{"compound": "BaPbSn2O6", "space_group": "P4/mmm", "method": "MACE-MPA-0 (machine-learned potential)", "G_VRH [GPa]": 79.01, "isotropic Young's modulus in the Voigt–Reuss–Hill (VRH) scheme [GPa]": 198.8, "elastic stiffness c11 [GPa]": 241.8, "elastic stiffness c12 [GPa]": 85.85, "elastic stiffness c13 [GPa]": 82.47, "elastic stiffness c33 [GPa]": 248.3}
{"compound": "tetragonal Sr₂TiCrO₆", "space_group": "P4/mmm", "method": "SevenNet-0 (machine-learned potential)", "G_VRH [GPa]": 65.32, "isotropic Young's modulus in the Voigt–Reuss–Hill (VRH) scheme [GPa]": 171.2, "elastic stiffness c11 [GPa]": 215.5, "elastic stiffness c12 [GPa]": 125.6, "elastic stiffness c13 [GPa]": 113.2, "elastic stiffness c33 [GPa]": 218.9}
{"compound": "trigonal CdCu₃S₄", "space_group": "P3m1", "method": "PET-OMat-S (machine-learned potential)", "G_VRH [GPa]": 14.34, "isotropic Young's modulus in the Voigt–Reuss–Hill (VRH) scheme [GPa]": 40.33, "elastic stiffness c11 [GPa]": 90.60, "elastic stiffness c12 [GPa]": 62.69, "elastic stiffness c13 [GPa]": 54.62, "elastic stiffness c33 [GPa]": 122.5}
{"compound": "orthorhombic ZrGeO₄", "space_group": "Pmc2₁", "method": "MACE-MPA-0 (machine-learned potential)", "G_VRH [GPa]": 50.16, "isotropic Young's modulus in the Voigt–Reuss–Hill (VRH) scheme [GPa]": 130.9, "Poisson's ratio from the Hill-averaged bulk and shear moduli": 0.305, "longitudinal wave speed cL in a polycrystal [km s⁻¹]": 5.853, "transverse sound velocity vt of the polycrystalline aggregate [km s⁻¹]": 3.101, "Debye temperature ΘD from the average sound velocity [K]": 449.6}
{"compound": "tetragonal ordered AlSb₀.₈As₀.₂", "space_group": "I4̄", "method": "PET-MAD-S 1.6+D3(BJ) (machine-learned potential)", "G_VRH [GPa]": 30.17, "isotropic Young's modulus in the Voigt–Reuss–Hill (VRH) scheme [GPa]": 76.56, "elastic stiffness c11 [GPa]": 88.87, "elastic stiffness c12 [GPa]": 34.82, "elastic stiffness c13 [GPa]": 41.96, "elastic stiffness c33 [GPa]": 81.76}
{"compound": "Sn2GePb", "space_group": "P3m1", "method": "PET-OMAD-S (machine-learned potential)", "G_VRH [GPa]": 14.22, "isotropic Young's modulus in the Voigt–Reuss–Hill (VRH) scheme [GPa]": 38.16, "elastic stiffness c11 [GPa]": 60.43, "elastic stiffness c12 [GPa]": 31.04, "elastic stiffness c13 [GPa]": 26.70, "elastic stiffness c33 [GPa]": 73.67}
{"compound": "trigonal PtS₂", "space_group": "P3̄m1", "method": "LDA", "G_VRH [GPa]": 62.41, "isotropic Young's modulus in the Voigt–Reuss–Hill (VRH) scheme [GPa]": 150.8, "elastic stiffness c11 [GPa]": 264.4, "elastic stiffness c12 [GPa]": 81.76, "elastic stiffness c13 [GPa]": 48.54, "elastic stiffness c33 [GPa]": 69.28}
{"compound": "orthorhombic Na₂YTe₂F", "space_group": "Cmmm", "method": "SevenNet-0 (machine-learned potential)", "G_VRH [GPa]": 15.90, "isotropic Young's modulus in the Voigt–Reuss–Hill (VRH) scheme [GPa]": 40.63, "Poisson's ratio from the Hill-averaged bulk and shear moduli": 0.278, "longitudinal wave speed cL in a polycrystal [km s⁻¹]": 3.659, "transverse sound velocity vt of the polycrystalline aggregate [km s⁻¹]": 2.029, "Debye temperature ΘD from the average sound velocity [K]": 218.2}
{"compound": "orthorhombic Al₂NP", "space_group": "Ima2", "method": "PET-OMat-S (machine-learned potential)", "G_VRH [GPa]": 61.20, "isotropic Young's modulus in the Voigt–Reuss–Hill (VRH) scheme [GPa]": 155.1, "max. Γ phonon freq. (computed cell) [cm⁻¹]": 626.8, "ΔE relative to the R3m configuration [meV atom⁻¹]": -27.95, "Poisson's ratio from the Hill-averaged bulk and shear moduli": 0.267, "HV (empirical estimate) [GPa]": 9.241}
{"compound": "rhombohedral ordered ZnSn₀.₅Si₀.₅O₃", "space_group": "R3", "method": "SevenNet-l3i5 (machine-learned potential)", "G_VRH [GPa]": 31.40, "isotropic Young's modulus in the Voigt–Reuss–Hill (VRH) scheme [GPa]": 87.03, "elastic stiffness c11 [GPa]": 288.6, "elastic stiffness c12 [GPa]": 126.4, "elastic stiffness c13 [GPa]": 46.32, "elastic stiffness c33 [GPa]": 184.8}
{"compound": "cubic perovskite CaNbO₃", "method": "PET-OMAD-S (machine-learned potential)", "G_VRH [GPa]": 62.27, "isotropic Young's modulus in the Voigt–Reuss–Hill (VRH) scheme [GPa]": 168.5, "elastic stiffness c11 [GPa]": 388.1, "elastic stiffness c12 [GPa]": 92.03, "elastic stiffness c44 [GPa]": 31.73, "Poisson's ratio from the Hill-averaged bulk and shear moduli": 0.353}
{"compound": "InGaNSb", "space_group": "R3m", "method": "PET-OMat-S (machine-learned potential)", "G_VRH [GPa]": 21.14, "isotropic Young's modulus in the Voigt–Reuss–Hill (VRH) scheme [GPa]": 56.70, "elastic stiffness c11 [GPa]": 89.19, "elastic stiffness c12 [GPa]": 50.06, "elastic stiffness c13 [GPa]": 36.41, "elastic stiffness c33 [GPa]": 110.8}
{"compound": "monoclinic Ga₄Al₃As₇", "space_group": "Cm", "system": "Cm configuration, 48% heteroatomic pairs", "method": "MACE-MPA-0 (machine-learned potential)", "G_VRH [GPa]": 34.20, "isotropic Young's modulus in the Voigt–Reuss–Hill (VRH) scheme [GPa]": 88.73, "Poisson's ratio from the Hill-averaged bulk and shear moduli": 0.297, "HV (empirical estimate) [GPa]": 5.164, "longitudinal wave speed cL in a polycrystal [km s⁻¹]": 5.157, "transverse sound velocity vt of the polycrystalline aggregate [km s⁻¹]": 2.770}
{"compound": "orthorhombic Pd₂Ni₅", "space_group": "Immm", "method": "MACE-MPA-0 (machine-learned potential)", "G_VRH [GPa]": 77.74, "isotropic Young's modulus in the Voigt–Reuss–Hill (VRH) scheme [GPa]": 205.2, "Poisson's ratio from the Hill-averaged bulk and shear moduli": 0.320, "longitudinal wave speed cL in a polycrystal [km s⁻¹]": 5.480, "transverse sound velocity vt of the polycrystalline aggregate [km s⁻¹]": 2.820, "Debye temperature ΘD from the average sound velocity [K]": 407.5}
{"compound": "cubic TiMo", "space_group": "Pm3̄m", "method": "EAM (force field)", "G_VRH [GPa]": 85.55, "isotropic Young's modulus in the Voigt–Reuss–Hill (VRH) scheme [GPa]": 221.2, "total energy with respect to the Cmmm structure [meV atom⁻¹]": 61.55}
{"compound": "monoclinic Zr₃Si₅C₄Ge₄", "space_group": "Pm", "method": "PET-OMAD-S (machine-learned potential)", "G_VRH [GPa]": 48.93, "isotropic Young's modulus in the Voigt–Reuss–Hill (VRH) scheme [GPa]": 129.4}
{"compound": "tetragonal Zr₂TiSiO₈", "space_group": "I4̄m2", "method": "SevenNet-l3i5 (machine-learned potential)", "G_VRH [GPa]": 65.35, "isotropic Young's modulus in the Voigt–Reuss–Hill (VRH) scheme [GPa]": 176.3, "elastic stiffness c11 [GPa]": 327.8, "elastic stiffness c12 [GPa]": 88.55, "elastic stiffness c13 [GPa]": 137.6, "elastic stiffness c33 [GPa]": 390.8}
{"compound": "beta-GaN", "method": "PBEsol+D3(BJ)", "G_VRH [GPa]": 105.9, "isotropic Young's modulus in the Voigt–Reuss–Hill (VRH) scheme [GPa]": 269.4, "elastic stiffness c11 [GPa]": 277.1, "elastic stiffness c12 [GPa]": 156.4, "elastic stiffness c44 [GPa]": 154.3, "lab value": "C11 285 GPa (4.7 K, picosecond acoustics); GaN (F-43m): Young's modulus 293 GPa (film, Berkovich nanoindentation), C12 149 GPa (film, 515 nm, 295 K, surface Brillouin scattering), C44 157.7 GPa (film, 515 nm, 295 K, surface Brillouin scattering); GaN (P63mc): shear modulus 118 GPa"}
{"compound": "orthorhombic ordered Sn₀.₄Si₀.₆", "space_group": "Imm2", "method": "PBE", "G_VRH [GPa]": 37.27, "isotropic Young's modulus in the Voigt–Reuss–Hill (VRH) scheme [GPa]": 92.67}
{"compound": "L12 Cu3Au", "space_group": "Pm-3m", "method": "PET-OMat-S (machine-learned potential)", "G_VRH [GPa]": 41.56, "isotropic Young's modulus in the Voigt–Reuss–Hill (VRH) scheme [GPa]": 113.5, "elastic stiffness c11 [GPa]": 173.1, "elastic stiffness c12 [GPa]": 125.6, "elastic stiffness c44 [GPa]": 60.42, "Poisson's ratio from the Hill-averaged bulk and shear moduli": 0.366, "lab value": "C11 190.7 GPa (fcc, single crystal, ordered), C12 138.3 GPa (fcc, single crystal, ordered), C44 66.3 GPa (fcc, single crystal, ordered); Cu3Au (fcc, Fm-3m): Young's modulus 114.74 GPa (polycrystal)"}
{"compound": "NbInBi", "space_group": "Cc", "method": "PET-OMat-S (machine-learned potential)", "G_VRH [GPa]": 38.02, "isotropic Young's modulus in the Voigt–Reuss–Hill (VRH) scheme [GPa]": 97.79, "Poisson's ratio from the Hill-averaged bulk and shear moduli": 0.286, "longitudinal wave speed cL in a polycrystal [km s⁻¹]": 3.644, "transverse sound velocity vt of the polycrystalline aggregate [km s⁻¹]": 1.995, "Debye temperature ΘD from the average sound velocity [K]": 229.1}
{"compound": "monoclinic Nb₂ZrRe", "space_group": "P2/m", "method": "MACE-MPA-0 (machine-learned potential)", "G_VRH [GPa]": 64.01, "isotropic Young's modulus in the Voigt–Reuss–Hill (VRH) scheme [GPa]": 174.1, "Poisson's ratio from the Hill-averaged bulk and shear moduli": 0.360, "longitudinal wave speed cL in a polycrystal [km s⁻¹]": 5.241, "transverse sound velocity vt of the polycrystalline aggregate [km s⁻¹]": 2.454, "Debye temperature ΘD from the average sound velocity [K]": 313.3}
{"compound": "trigonal Ga₄Al₂N₅P", "space_group": "P3m1", "method": "MACE-MPA-0 (machine-learned potential)", "G_VRH [GPa]": 70.38, "isotropic Young's modulus in the Voigt–Reuss–Hill (VRH) scheme [GPa]": 178.6, "elastic stiffness c11 [GPa]": 225.5, "elastic stiffness c12 [GPa]": 77.94, "elastic stiffness c13 [GPa]": 71.39, "elastic stiffness c33 [GPa]": 268.9}
{"compound": "cubic Ba₂LaNbO₆", "space_group": "Fm3̄m", "method": "PBE", "G_VRH [GPa]": 44.14, "isotropic Young's modulus in the Voigt–Reuss–Hill (VRH) scheme [GPa]": 118.2, "elastic stiffness c11 [GPa]": 237.4, "elastic stiffness c12 [GPa]": 65.28, "elastic stiffness c44 [GPa]": 27.25}